Computed values

orthorhombic Ta3Ru4Cu (Pmmm), +4.5% uniaxial strain along [001] | MACE-MPA-0 (machine-learned potential) (remark: without LO-TO splitting) | highest phonon wavenumber at q = 0 (without LO–TO splitting): 220 cm⁻¹
tetragonal RuCu4Al5 (P4/m) | PBEsol (remark: without LO-TO splitting) | highest phonon wavenumber at q = 0 (without LO–TO splitting): 385 cm⁻¹
rhombohedral ordered ZrW0.5Mo1.5 (R-3m) | EAM (force field) (remark: without LO-TO splitting) | highest phonon wavenumber at q = 0 (without LO–TO splitting): 303 cm⁻¹
In4NAs3 (P3m1), at 4.5 GPa | PBEsol (remark: without LO-TO splitting) | highest phonon wavenumber at q = 0 (without LO–TO splitting): 511 cm⁻¹
LaZn4Ag2 (I4/mmm) | PET-OMAD-S (machine-learned potential) (remark: without LO-TO splitting) | highest phonon wavenumber at q = 0 (without LO–TO splitting): 227 cm⁻¹
rhombohedral ordered Cs0.5K0.5Br (R-3m), at 1 GPa | r²SCAN (remark: without LO-TO splitting) | highest phonon wavenumber at q = 0 (without LO–TO splitting): 132 cm⁻¹
tetragonal Cu2HgO4 (I41/amd) | PBEsol (remark: without LO-TO splitting) | highest phonon wavenumber at q = 0 (without LO–TO splitting): 633 cm⁻¹
tetragonal MoPd3 (I4/mmm) | PBEsol (remark: without LO-TO splitting) | highest phonon wavenumber at q = 0 (without LO–TO splitting): 226 cm⁻¹
tetragonal GdIr2Ga2 (I4/mmm), +1% uniaxial strain along [001] | PBEsol (remark: without LO-TO splitting) | highest phonon wavenumber at q = 0 (without LO–TO splitting): 264 cm⁻¹
RbGaH4 (F-43m), +0.5% biaxial strain in the (111) plane | PBEsol (remark: without LO-TO splitting) | highest phonon wavenumber at q = 0 (without LO–TO splitting): 1792 cm⁻¹
tetragonal BaLaTe2 (P4/mmm) | PBEsol (remark: without LO-TO splitting) | highest phonon wavenumber at q = 0 (without LO–TO splitting): 150 cm⁻¹
Ti3MoIr2 (Cmmm), +0.5% biaxial strain in the (001) plane | r²SCAN (remark: without LO-TO splitting) | highest phonon wavenumber at q = 0 (without LO–TO splitting): 293 cm⁻¹
cubic CoPtGe (F-43m) | r²SCAN (remark: without LO-TO splitting) | highest phonon wavenumber at q = 0 (without LO–TO splitting): 259 cm⁻¹
Ga5AsSb4 (Cm), on the lattice of In5AsSb4 | PBEsol (remark: without LO-TO splitting) | highest phonon wavenumber at q = 0 (without LO–TO splitting): 181 cm⁻¹
cubic VPd2Al (Fm-3m) | PBEsol (remark: not the ground state; without LO-TO splitting) | highest phonon wavenumber at q = 0 (without LO–TO splitting): 269 cm⁻¹
AgCuHgSnS4 (I-4), +1.5% biaxial strain in the (100) plane | r²SCAN (remark: without LO-TO splitting) | highest phonon wavenumber at q = 0 (without LO–TO splitting): 331 cm⁻¹
Sr2SnTe3Se (Ama2) | HSE06 (remark: without LO-TO splitting) | highest phonon wavenumber at q = 0 (without LO–TO splitting): 213 cm⁻¹
trigonal Cu3O (P-31m) | r²SCAN (remark: without LO-TO splitting) | highest phonon wavenumber at q = 0 (without LO–TO splitting): 437 cm⁻¹
tetragonal CeSnO4 (P4/mmm), -4.5% biaxial strain in the (001) plane | HISS (remark: without LO-TO splitting) | highest phonon wavenumber at q = 0 (without LO–TO splitting): 703 cm⁻¹
tetragonal ZrRu2Si2 (I4/mmm) | PBEsol (remark: without LO-TO splitting) | highest phonon wavenumber at q = 0 (without LO–TO splitting): 492 cm⁻¹
orthorhombic CoIrGe2 (Pmn21), -2% uniaxial strain along [010] | HSE06 (remark: doubtful: it relaxed to a cell whose proportions differ from the given one's by over 8%; without LO-TO splitting) | highest phonon wavenumber at q = 0 (without LO–TO splitting): 301 cm⁻¹
spinel ZnGa2O4, -1.5% uniaxial strain along [110] | r²SCAN (remark: without LO-TO splitting) | highest phonon wavenumber at q = 0 (without LO–TO splitting): 715 cm⁻¹ [experiment: unstrained ZnGa2O4 (Fd-3m): highest zone-centre phonon 706 cm⁻¹ (powder, Raman)]
monoclinic Zn6S5Te (Cm) | Stillinger-Weber (force field) (remark: without LO-TO splitting) | highest phonon wavenumber at q = 0 (without LO–TO splitting): 456 cm⁻¹
trigonal BiTeF (P3m1), +0.8% uniaxial strain along [11-20] | r²SCAN+D3(BJ) (remark: without LO-TO splitting) | highest phonon wavenumber at q = 0 (without LO–TO splitting): 177 cm⁻¹